| formula | symmetry | method | computed E<sub>g</sub> [eV] | experiment |
|---|---|---|---|---|
| Ba8Co8O23 | Amm2 | DFT (r2SCAN) | 0.0 | - |
| MgZnTcO4 | Imm2 | DFT (r2SCAN) | 1.5 | - |
| Ba3Sc2O5Cl2 | I4/mmm | DFT (r2SCAN) | 4.3 | - |
| TaRhO<sub>4</sub> | I4<sub>1</sub>md, tetragonal | DD-r²SCANH with spin-orbit coupling | 2.6 | - |
| SO<sub>3</sub> | Ama2, orthorhombic | r²SCAN+rVV10 | 5.3 | - |
| Mg3Ir(CN)3 | P63/m | DFT (LDA) | 0.7 | - |
| TlZr<sub>3</sub> | Pm-3n, cubic | DFT (r2SCAN) | 0.0 | band gap 0 eV (A15, a metal, no gap) |
| LaCa<sub>3</sub>Sb<sub>3</sub> | R3c, rhombohedral | hybrid DFT (HSE06) | 0.6 | - |
| PdAg<sub>2</sub>Cl<sub>5</sub> | P-1, triclinic | DFT (r2SCAN) | 0.3 | - |
| MgBe(SO4)2 | C2 | DFT (r2SCAN) | 6.9 | - |
| Pb<sub>3</sub>Ca<sub>4</sub>Te<sub>2</sub>I<sub>10</sub> | P-3m1, trigonal | r²SCAN+rVV10 | 1.6 | - |
| InYCs<sub>2</sub>Br<sub>6</sub> | Fm-3m, cubic | r²SCAN+rVV10 | 2.9 | - |
| NiLiO<sub>2</sub> | P2<sub>1</sub>/c, monoclinic | hybrid DFT (HSE06) | 2.6 | NiLiO2 (R-3m): band gap 0.4 eV (powder) |
| NiTi<sub>2</sub>P<sub>2</sub> | Pnma, orthorhombic | DFT (r2SCAN) | 0.0 | - |
| NaCu2InI6 | C2/m | hybrid DFT (HSE06) | 0.4 | - |
| Re<sub>3</sub>S<sub>4</sub>Br | P-1, triclinic | hybrid DFT (HSE06) | 1.9 | Re3S4Br (phase not stated): band gap 1.7 eV (probable indirect transition, photocurrent action spectrum) |
| K<sub>2</sub>SiS<sub>3</sub> | C2/m, monoclinic | hybrid DFT (HSE06) | 3.8 | - |
| VO<sub>3</sub>H<sub>2</sub> | Imm2, orthorhombic | hybrid DFT (HSE06) | 3.3 | - |
| orthorhombic Au₂KRbTe₂ | Amm2, orthorhombic | HSE06 with spin-orbit coupling | 2.4 | - |
| TlBaAsO4 | Pnma | HSEsol | 4.8 | - |
| TcMoTaTe<sub>6</sub> | P1, triclinic | hybrid DFT (HSE06) | 0.9 | - |
| NiLaAs | I4<sub>1</sub>md, tetragonal | DFT (r2SCAN) | 0.0 | - |
| ordered BeTe<sub>0.25</sub>Se<sub>0.75</sub> | I-42m, tetragonal | HSEsol | 2.9 | - |
| TaLuSr<sub>2</sub>O<sub>6</sub> | I4/m, tetragonal | hybrid DFT (HSE06) | 5.5 | - |
| Li2PdSb2 | P21/c | hybrid DFT (HSE06) | 0.4 | - |
| dry ice (CO<sub>2</sub>) | - | r²SCAN+D4 | 7.6 | - |
| Nb<sub>2</sub>SrO<sub>6</sub> | Pmm2, orthorhombic | hybrid DFT (HSE06) | 3.3 | Nb2SrO6 (P21/c): band gap 4.18 eV (powder, UV-vis diffuse reflectance absorption edge) |
| Pb<sub>2</sub>Li<sub>6</sub>O<sub>5</sub> | C2/m, monoclinic | hybrid DFT (HSE06) | 3.6 | - |
| TcClF<sub>3</sub> | P-4n2, tetragonal | hybrid DFT (HSE06) | 3.0 | - |
| Cu<sub>2</sub>Rb<sub>6</sub>F<sub>9</sub> | Cm, monoclinic | DFT-PBE | 1.4 | - |
| YTi6Cl16 | P-3m1 | r²SCAN+rVV10 | 0.0 | - |
| Gd2Pd2Cd | P4/mbm | DFT (r2SCAN) | 0.0 | - |